Calculated properties

compound & symmetry & theory & remark & formation enthalpy [eV per atom] & expt. \\
\hline
SrAuP & I4_1md & DFT (r2SCAN) & - & -1.00 & - \\
BaAgSbSe3 & P21/m & optB86b-vdW & doubtful: it includes the strain energy of another functional's geometry & -0.85 & - \\
CoMg3In & P4/mmm & mBEEF & - & 0.19 & - \\
Pd4SiP & I4_1/amd & PET-MAD-S 1.6 (machine-learned potential) & - & -0.54 & - \\
LaLu3W6O24 & P1 & DFT-LDA & doubtful: it includes the strain energy of another functional's geometry & -2.95 & - \\
ordered YAs0.75Sb0.25 & Cmmm & PET-MAD-S 1.6 (machine-learned potential) & - & -1.70 & - \\
Cd3Zn2S2Te3 & R3m & GAM & doubtful: it includes the strain energy of another functional's geometry & -0.36 & - \\
BaYAgSe3 & Cmcm & DFT-LDA & doubtful: it includes the strain energy of another functional's geometry & -1.67 & - \\
Hf3ZrTiSe10 & Cm & r2SCAN+D3(BJ) & - & -1.50 & - \\
RuFeRhGa & F-43m & hybrid DFT (HSE06) & doubtful: it includes the strain energy of another functional's geometry & -0.62 & - \\
Zr3PtCu2Al3 & P-62m & DFT (r2SCAN) & - & -0.72 & - \\
CuIn5 & I4/mcm & PET-OMat-S (machine-learned potential) & - & 0.04 & - \\
TaTiCo6 & Pmm2 & DFT (PBEsol) & - & -0.21 & - \\
ZrIrAs & Imm2 & SevenNet-l3i5 (machine-learned potential) & - & -0.84 & - \\
Pd2ZnIn & Fm-3m & MACE-MPA-0 (machine-learned potential) & - & -0.52 & - \\
Cu2ZnSnS4 & Pmc21 & r2SCAN+SOC & - & -0.54 & Cu2ZnSnS4 (I-4): formation enthalpy = -468 kJ/mol (at 298 K, by reaction calorimetry from simple sulphides) \\
Ca2Pd6Ga & C2/m & DFT (PBEsol) & - & -0.62 & - \\
HfTiSi & P4/nmm & rev-vdW-DF2 & doubtful: it includes the strain energy of another functional's geometry & -0.74 & - \\
Cd6SO5 & R3 & optB88-vdW & doubtful: it includes the strain energy of another functional's geometry & -1.23 & - \\
Ta3ReSe8 & Imm2 & rVV10 & - & -0.64 & - \\
ZnWN2 & P63mc & rSCAN & doubtful: it includes the strain energy of another functional's geometry & -0.47 & - \\
Cu3SbS4 & P-43m & OFR2 & doubtful: it includes the strain energy of another functional's geometry & -0.29 & Cu3SbS4 (I-42m): formation enthalpy = -0.321 eV/atom (powder, 298 K, EMF) \\
TaTi2Ni3Al18 & C2 & TM & doubtful: it includes the strain energy of another functional's geometry & -0.28 & - \\
HfO2 & Pmn2_1 & MACE-MPA-0 (machine-learned potential) & - & -3.69 & HfO2 (monoclinic, P21/c): formation enthalpy = -1140 kJ/mol (298 K) \\